Calculated properties

Fe4Pd5 [I4/mmm], (301) surface | r2SCAN | electron work function: 4.70 eV
Zr3S [Cmcm, no. 63], (023)-oriented surface | r2SCAN+rVV10 | electron work function: 3.88 eV
dhcp lanthanum [P6_3/mmc, no. 194], (10-11)-oriented surface | r2SCAN | electron work function: 3.01 eV; vs lab value: La (P63/mmc): work function = 3.5 eV (photoelectric measurement)
Y6RhAg5 [Cmmm], (100) surface | r2SCAN | electron work function: 3.26 eV
CaPd2Ag [I4/mmm, no. 139], (112)-oriented surface | PBEsol | electron work function: 3.58 eV
FeRh4Si2 [R-3m, no. 166], (0001)-oriented surface | r2SCAN | electron work function: 4.34 eV
YNi4Si [Cmmm, no. 65], (221)-oriented surface, spin-unpolarized | r2SCAN | electron work function: 3.95 eV
Ag3SnTe3 [R-3, no. 148], (11-20)-oriented surface | r2SCAN+rVV10 | electron work function: 4.95 eV
RaTaSe3 [P63/mmc], (21-30) surface | r2SCAN+rVV10 | electron work function: 3.58 eV
La3Ir2 [R-3, no. 148], (11-20)-oriented surface | r2SCAN | electron work function: 2.54 eV
V12Ga3Ge [Pmmm, no. 47], (112)-oriented surface | r2SCAN | electron work function: 3.94 eV
Ti2MoIn [Fm-3m, no. 225], (210)-oriented surface | r2SCAN | electron work function: 3.99 eV
Zr54Os17 [Immm], (211) surface | r2SCAN | electron work function: 3.51 eV
Ni2Ga3 [P-3m1], (10-10) surface, no spin | r2SCAN | electron work function: 4.63 eV
alpha-dysprosium, (0001)-oriented surface | r2SCAN | electron work function: 3.57 eV; vs lab value: Dy (P63/mmc): work function = 3.2 eV
hexagonal PuGa3, (0001)-oriented surface | r2SCAN | electron work function: 3.33 eV